Computed values

Calculations on the (010) facet of In$_2$GaAs$_2$Sb [Imm2] (12.9 Å thick) with WC (remark: doubtful: it includes the strain energy of another functional's geometry) yield a surface energy σ of 0.6 J/m^2. Calculations on a film, in (10$\bar{1}$1) orientation, of indium (thickness ≈ 12 Å, Sn substituted for the outermost In) with r²SCAN+rVV10 yield a mean density of states in a window of roughly ±0.2 eV centred on E$_F$ of 0.427 states/eV per atom. Calculations on the neutral Ti$_{\mathrm{As}}$ defect in BaTi$_2$As$_2$O [P4/mmm] (supercell of 24 atoms) with DFT (PBE) yield a mean outward displacement of first-shell atoms from the defect site of -0.078 angstrom and a maximum change in position of a host atom of 0.226 angstrom. With DFT (PBE), we obtain for Ge$_2$Sb$_2$S$_2$Te$_3$ [Cm] (remark: doubtful: the gap is so narrow that the bands may be crossed or inverted) a theoretical energy band gap of 0.1 eV. Measurements on Mg (P63/mmc) find a mean surface energy of 0.79 J/m². Calculations on the (0001) surface of hcp Mg [P63/mmc] (20.6 Å film) with DFT (PBE) (remark: doubtful: it includes the strain energy of another functional's geometry) yield a surface energy σ of 0.6 J/m^2. With DFT (PBEsol), we obtain for the (110) surface of MoFePt2 [P4/mmm] (3.8 Å film) a work function Φ of 5.0 eV. Experiment gives Mg3Pr (Fm-3m) a volume of 25.48 Å³/atom (diffraction). With SCAN, we obtain for D03 Mg$_3$Pr (remark: not the ground state) a mean atomic volume of 26 A^3/atom. Calculations on the neutral V$_{\mathrm{O}}$ defect (site 4 of 6) in hafnium zirconium oxide (Hf$_3$ZrO$_8$) [Amm2] (24 atoms per supercell, pure elements as reference) with DFT-LDA (remark: doubtful: it includes the strain energy of another functional's geometry) yield a defect formation enthalpy ΔH$_f$ of 6.9 eV. With MACE-MPA-0 (machine-learned potential), we obtain for the (001) facet of alpha-germanium (H-passivated thin film, t = 7.1 Å) an E$_{surf}$ with the bulk solid and H$_2$ molecules as reference states of 0.553 J/m^2. Calculations on the (10$\bar{1}$0) facet of magnesium zinc oxide (Mg$_5$ZnO$_6$) [P31m] (5.0 Å thick) with DFT (PBE) yield a theoretical energy band gap of 2.4 eV. Calculations on the (10$\bar{1}$0) facet of titanium molybdenum nitride (TiMoN$_2$) [P$\bar{3}$m1] (4.9 Å thick) with r2SCAN meta-GGA yield a work function Φ of 4.3 eV. Calculations on Cl substituting for O (site 1 of 6) in MgZn5O6 [P3m1] (1 in 24) with PBEsol+D3(BJ) (remark: doubtful: it includes the strain energy of another functional's geometry) yield a ΔE$_{sub}$ of 3.2 eV. With HSEsol, we obtain for Ge3Si3N8 [Cc] a theoretical largest E$_g$ near the Fermi energy of 4.598 eV and a theoretical HOMO-LUMO energy gap ΔE$_{HL}$ of 4.598 eV. With r2SCAN meta-GGA, we obtain for Ge substituting for As (site 6 of 6) in In3Ga2AlAs6 [P3m1] (1 in 18) (remark: doubtful: it includes the strain energy of another functional's geometry) a ΔE$_{sub}$ of 1.7 eV. Calculations on NaAg3I4 [P-43m] with PBE+D3(BJ) yield a theoretical energy band gap of 1.8 eV. With DFT-LDA, we obtain for titanium orthosilicate [P2] a formation energy from the elements of -3.1 eV per atom. Experimentally, Al (Fm-3m) has a volume of 16.41 Å³/atom (diffraction). Calculations on aluminum [Fm$\bar{3}$m] with DFT (PBEsol) yield a mean atomic volume of 16 A^3/atom. Measurements on InSb (F-43m) find a volume of 33.85 Å³/atom (diffraction). Calculations on beta-tin-type InSb [I-4m2] with DFT (PBEsol) yield a mean atomic volume of 27 A^3/atom. Calculations on ScSiGeNbTe8 [Cm] with PET-OMAD-S (machine-learned potential) yield a formation energy from the elements of -0.4 eV per atom. Calculations on the (001) facet of orthorhombic nickel germanide [Pnma] (11.5 Å thick) with DFT (PBEsol) yield an avg. NN distance r$_{NN}$ of 2.330 angstrom, a z$_{max}$ − z$_{min}$ of the slab's atomic positions of 10.26 angstrom and a shortest interatomic distance of 2.316 angstrom. With DFT (PBEsol), we obtain for calcium silver phosphide (CaAgP) [P$\bar{6}$2m] a formation energy from the elements of -0.8 eV per atom. Calculations on a neutral P interstitial in Al2NP [P3m1] (under -2% of biaxial strain in the (0001) plane (on the ordered crystal's own axes), 36-atom cell, from the pure elements) with PW91 (remark: doubtful: it includes the strain energy of another functional's geometry) yield a defect formation enthalpy ΔH$_f$ of 2.4 eV. With DFT-LDA, we obtain for an ultrathin sheet of cadmium chloride [P$\bar{4}$m2] (layer count 1) an ionisation energy of 7.8 eV. Calculations on kalsilite (KAlSiO$_4$) [P6$_3$] with HSE06@PBE yield a theoretical largest E$_g$ near the Fermi energy of 6.324 eV and a theoretical HOMO-LUMO energy gap ΔE$_{HL}$ of 6.324 eV.